DFT-PBEsol run on MnP-type tungsten monophosphide(1 0 0) slab in Pnma, film 5.7 angstroms in thickness finished: average distance from each atom to its closest neighbor = 2.428 Å, film thickness measured between the outermost atomic centers = 4.593 Å, minimum nearest-neighbour distance = 2.373 Å
PET-OMat-S (machine-learned potential) run on Co2NiAl(1 0 0) slab in I4/mmm, film 7.1 angstroms in thickness finished: surface energy γ = 2.26 J m⁻²
DFT (LDA) run on TiSn3S8 in R-3m, V(S)⁰ (next to 3 Sn), 24-site supercell, all Δμ = 0 relative to the elemental phases (remark: doubtful: it includes the strain energy of another functional's geometry) finished: formation enthalpy = 1.25 eV
PET-OMAD-S (machine-learned potential) run on C15 ZrV2 in Fd-3m, neutral V vacancy, 24-atom cell, Zr-rich (remark: doubtful: the cell isn't fully relaxed) finished: formation enthalpy = 1.79 eV
DFT (r2SCAN) run on YAuSn, (10-10) slab, ca. 8 Å thick finished: workfunction = 4.57 eV
DFT-PBEsol run on BaSrH3NO6 in P-6 (remark: doubtful) finished: reciprocal of the direction-averaged inverse hole effective mass = 1.832 m₀
rigid-ion Morse (force field) run on ordered Mg0.5Zn0.5O(11-20) slab in R-3m, film 4.5 angstroms in thickness finished: surface energy γ = 2.01 J m⁻²
PBEsol+D3(BJ) run on MgHgBr4, sheet finished: EA = 4.43 eV
hybrid DFT (HSE06) run on Al2In2P2AsSb in Pm finished: calculated energy gap = 1.05 eV
DFT (LDA) run on Cu, (001) film, about 11 Å thick, with Ni for the outermost Cu finished: spin polarization near the Fermi level = -53.21 %, maximum spin magnetic moment on a single atom = 0.356 μB
DFT-PBEsol run on ordered Hf0.5Zr0.5C in R-3m, V(Zr)⁰, supercell size: 28 atoms finished: DOS within ~0.4 eV of EF = 0.295 states/eV per atom
DFT (r2SCAN) run on monoclinic InGaO3(1 0 0) slab in C2/m, film 12.7 angstroms in thickness finished: surface energy γ = 0.59 J m⁻²
rev-vdW-DF2 run on HfSSe in P-6m2, neutral Hf vacancy (next to 6 Se), 24-atom cell, from the pure elements (remark: doubtful: it includes the strain energy of another functional's geometry) finished: formation enthalpy = 5.06 eV
DFT-PBE run on Na2MoO4 (disodium molybdate) in I4_1/amd, F(O), on 1 of 16 sublattice sites finished: total spin magnetic moment of the cell = 1 μB, maximum spin magnetic moment on a single atom = 0.834 μB
DFT (r2SCAN) run on GaAs (gallium monoarsenide) finished: average volume per atom = 22.8 Å^3/atom; vs measured: volume 22.59 Å³/atom (diffraction)
PW91 run on A15 triniobium aluminide in Pm-3n finished: DOS within ~0.4 eV of EF = 1.319 states/eV per atom
DFT-PBEsol run on ZrVC2(10-10) slab in R-3m, film 5.4 angstroms in thickness finished: surface energy γ = 3.32 J m⁻²
DFT-PBEsol run on SnSi3CGe3 in Cm, (010) surface, 9.5 Å film (remark: doubtful: it includes the strain energy of another functional's geometry) finished: surface energy γ = 0.81 J m⁻²
DFT (r2SCAN) run on MoSi2-type Hf2Cu in I4/mmm, under -0.8% of biaxial strain in the (001) plane finished: DOS within ~0.4 eV of EF = 0.500 states/eV per atom
SevenNet-l3i5 (machine-learned potential) run on Sn2CGe in P3m1 finished: E_f = 0.61 eV atom⁻¹
PBE+U run on InGaAl2O6 in Cm, Cd(Al) (6-fold site), on 1 of 6 sublattice sites (remark: doubtful: a missing or small moment may come from starting with too little spin, or none) finished: total spin magnetic moment of the cell = 0.000 μB, maximum spin magnetic moment on a single atom = 0.000 μB
DFT-PBE run on VMoO2 in P-3m1, (10-10) surface, 7.1 Å film (remark: doubtful: the cells may differ in a second way, such as a distortion that only some of them made, so their differences needn't come from the stated change) finished: average distance from each atom to its closest neighbor = 2.034 Å, film thickness measured between the outermost atomic centers = 6.586 Å, minimum nearest-neighbour distance = 1.894 Å
DFT-PBEsol run on Ni3RuSi8 in Pm-3m (remark: doubtful: it includes the strain energy of another functional's geometry) finished: E_f = -0.43 eV atom⁻¹
DFT (r2SCAN) run on Ni2Cu3(10-11) slab in R-3m, film 8.6 angstroms in thickness finished: workfunction = 4.69 eV
RPBE run on orthorhombic nickel monogermanide finished: E_f = -0.22 eV atom⁻¹
GLLB-SC run on 4H-stannic sulfide, 2D sheet, 2 layers thick finished: calculated energy gap = 2.62 eV; vs measured: bulk SnS2 (4-layer polytype, P63mc): band gap 2.22 eV (optical absorption)
DFT (r2SCAN) run on ordered Ta0.2Nb0.8N in P-6m2, V(Ta)⁰, supercell size: 40 atoms finished: average outward movement of the atoms coordinating the defect site = 0.076 Å, maximum change in position of a host atom = 0.157 Å
PET-OMat-S (machine-learned potential) run on TiSnS4 in Imma finished: bulk modulus = 40 GPa
DFT-PBEsol run on Mg2AlInP2O10 in P2_1 finished: calculated widest DOS gap near the Fermi level EF = 3.822 eV, calculated HOMO-LUMO energy gap ΔEHL = 3.822 eV
DFT (LDA) run on CoFe(1 1 0) slab in Pm-3m, film 6.0 angstroms in thickness finished: workfunction = 4.91 eV
DFT-PBEsol run on TaNbWSe4S2, 2D sheet (remark: doubtful) finished: EA = 5.33 eV
DFT-PBEsol run on HfTi2N3 in P-3m1, Se(N) (next to 3 Hf and 3 Ti), dopant: Se, 8.33% finished: DOS within ~0.4 eV of EF = 0.409 states/eV per atom